Calculated properties

Formula	Symmetry	Case	experiment	Theory	Remark	Result
PbHgZn$_{2}$Te$_{4}$	Pmm2, no. 25	neutral zinc vacancy defect, cell size N$_{atoms}$ = 32	-	r2SCAN meta-GGA	-	calculated widest band gap in the vicinity of the Fermi level 0.966 eV; calculated energy separation between the highest filled and lowest empty states 0.000 eV
Mg2SiO4	P-3m1	Zr substituting for Mg (site 1 of 2), 1 in 8	undoped Mg2SiO4 (forsterite, Pnma): optical gap = 7.5 eV (single crystal, onset of absorption, possibly excitonic, band gap may be higher, optical transmission)	DD-PBE0	doubtful: the moment doesn't fit the electron count, so bands are partly filled on this k-mesh	calculated widest band gap in the vicinity of the Fermi level 5.053 eV; calculated energy separation between the highest filled and lowest empty states 0.000 eV; total magnetic moment per cell 1.5 Bohr magnetons; maximum spin magnetic moment on a single atom 1.133 Bohr magnetons
Pb$_{2}$SeTe	Pmmn, no. 59	-	PbSe0.5Te0.5 (alloy, Fm-3m): band gap = 0.3 eV (300 K, optical gap)	HSE06 hybrid DFT	-	calculated widest band gap in the vicinity of the Fermi level 0.440 eV; calculated energy separation between the highest filled and lowest empty states 0.440 eV
MgHg3Se4	P-43m	-	-	mBJ	-	calculated widest band gap in the vicinity of the Fermi level 0.914 eV; calculated energy separation between the highest filled and lowest empty states 0.914 eV
Rb$_{4}$KF$_{5}$	Immm, no. 71	neutral potassium antisite on the rubidium site (site 2 of 2), cell size N$_{atoms}$ = 30	-	HSE06 hybrid DFT	-	calculated widest band gap in the vicinity of the Fermi level 7.579 eV; calculated energy separation between the highest filled and lowest empty states 7.579 eV
Bi2InS4Cl	C2/m	Si substituting for Bi, 1 in 6	-	HSE06 hybrid DFT	-	calculated widest band gap in the vicinity of the Fermi level 1.548 eV; calculated energy separation between the highest filled and lowest empty states 1.548 eV; total magnetic moment per cell 1 Bohr magnetons; maximum spin magnetic moment on a single atom 0.279 Bohr magnetons
chalcopyrite copper indium telluride	-	lithium at the copper position, site fraction 1/8	undoped CuInTe2 (chalcopyrite, I-42d): band gap = 0.95 eV (298 K)	HSE06 hybrid DFT	-	calculated widest band gap in the vicinity of the Fermi level 1.163 eV; calculated energy separation between the highest filled and lowest empty states 1.163 eV
ZrV2O7	Pa-3	Pt substituting for Zr, 1 in 4	undoped ZrV2O7 (Pa-3): optical gap = 2.05 eV (ceramic, 298 K, UV-vis absorption)	HSE06 hybrid DFT	-	calculated widest band gap in the vicinity of the Fermi level 3.252 eV; calculated energy separation between the highest filled and lowest empty states 3.252 eV
Ag$_{2}$HfCl$_{6}$	-	lead at the silver position in a sheet, site fraction 1/8	-	r2SCAN meta-GGA	doubtful: the moment doesn't fit the electron count, so bands are partly filled on this k-mesh	calculated widest band gap in the vicinity of the Fermi level 3.090 eV; calculated energy separation between the highest filled and lowest empty states 0.000 eV
Sn$_{2}$GeSi$_{3}$N$_{8}$	R3m, no. 160	indium at the tin position (6-fold site), site fraction 1/4	-	HSE12s	-	calculated widest band gap in the vicinity of the Fermi level 2.297 eV; calculated energy separation between the highest filled and lowest empty states 0.000 eV; total magnetic moment per cell 1 Bohr magnetons; maximum spin magnetic moment on a single atom 0.178 Bohr magnetons
Ca3SiO	Imma	S substituting for O, 8.33% S	undoped Ca3SiO (Imma): band gap = 0.87 eV (powder, diffuse reflectance)	HSE06 hybrid DFT	-	calculated widest band gap in the vicinity of the Fermi level 0.734 eV; calculated energy separation between the highest filled and lowest empty states 0.734 eV
HfVO$_{4}$	C2/m, no. 12	-	-	HSE12	doubtful	calculated widest band gap in the vicinity of the Fermi level 3.869 eV
In$_{3}$Al$_{2}$N$_{5}$	Imm2, no. 44	neutral aluminum vacancy defect, cell size N$_{atoms}$ = 30	Al0.40In0.60N (alloy, P63mc): optical gap = 2.3 eV (film, 298 K, apparent gap, high residual carrier concentration, optical transmittance)	HSE12	-	calculated widest band gap in the vicinity of the Fermi level 0.700 eV; calculated energy separation between the highest filled and lowest empty states 0.700 eV; total magnetic moment per cell 3 Bohr magnetons; maximum spin magnetic moment on a single atom 0.726 Bohr magnetons
Ga$_{8}$PAs$_{7}$	Pmm2, no. 25	neutral arsenic antisite on the gallium site (site 5 of 5), cell size N$_{atoms}$ = 32	-	HSE06 hybrid DFT	-	calculated widest band gap in the vicinity of the Fermi level 0.530 eV; calculated energy separation between the highest filled and lowest empty states 0.530 eV
GaAlSb2	R3m	Zn substituting for Ga (site 2 of 2), 1 in 8	-	r²SCAN+SOC	-	calculated widest band gap in the vicinity of the Fermi level 0.560 eV; calculated energy separation between the highest filled and lowest empty states 0.000 eV
Mg$_{2}$Cd$_{5}$STe$_{6}$	Cm, no. 8	neutral hydrogen interstitial, cell size N$_{atoms}$ = 28	-	HSE06 hybrid DFT	-	calculated widest band gap in the vicinity of the Fermi level 1.379 eV; calculated energy separation between the highest filled and lowest empty states 0.000 eV
Pb3Zr2TiO9	Cm	Bi substituting for Pb (7-fold site), 1 in 9	-	HSE06 hybrid DFT	-	calculated widest band gap in the vicinity of the Fermi level 2.936 eV; calculated energy separation between the highest filled and lowest empty states 0.573 eV; total magnetic moment per cell 1 Bohr magnetons; maximum spin magnetic moment on a single atom 0.767 Bohr magnetons
SrAcO$_{2}$I	I4mm, no. 107	-	-	DD-r²SCANH	-	calculated widest band gap in the vicinity of the Fermi level 5.228 eV; calculated energy separation between the highest filled and lowest empty states 5.228 eV
magnesium orthotitanate	P4$_{1}$22, no. 91	molybdenum at the titanium position, site fraction 1/4	-	HSE06 hybrid DFT	-	calculated widest band gap in the vicinity of the Fermi level 2.397 eV; calculated energy separation between the highest filled and lowest empty states 1.938 eV; total magnetic moment per cell 2 Bohr magnetons; maximum spin magnetic moment on a single atom 1.661 Bohr magnetons
hexagonal GaTe	P63/mmc	-	GaTe (P63/mmc): smallest direct gap = 1.45 eV (film, optical transmission)	sX-LDA	-	calculated widest band gap in the vicinity of the Fermi level 0.614 eV; calculated energy separation between the highest filled and lowest empty states 0.614 eV
wurtzite CdS	P63mc	-	band gap = 2.4 eV (greenockite)	DFT-LDA	-	calculated widest band gap in the vicinity of the Fermi level 1.077 eV; calculated energy separation between the highest filled and lowest empty states 1.077 eV
magnesium boron nitride	P4/mmm, no. 123	neutral magnesium vacancy defect (4-fold site), cell size N$_{atoms}$ = 56	-	EV93	-	calculated widest band gap in the vicinity of the Fermi level 0.459 eV; calculated energy separation between the highest filled and lowest empty states 0.000 eV
In$_{3}$GaSe$_{4}$	P$\bar{6}$m2, no. 187	phosphorus at the selenium position (site 1 of 4), site fraction 1/24	-	HSE06+D3(BJ)	-	calculated widest band gap in the vicinity of the Fermi level 0.602 eV; calculated energy separation between the highest filled and lowest empty states 0.000 eV; maximum spin magnetic moment on a single atom 0.276 Bohr magnetons
KNaMg$_{2}$Bi$_{2}$	P4mm, no. 99	neutral magnesium vacancy defect, cell size N$_{atoms}$ = 24	-	r2SCAN meta-GGA	doubtful: the moment doesn't fit the electron count, so bands are partly filled on this k-mesh	calculated widest band gap in the vicinity of the Fermi level 0.348 eV; calculated energy separation between the highest filled and lowest empty states 0.000 eV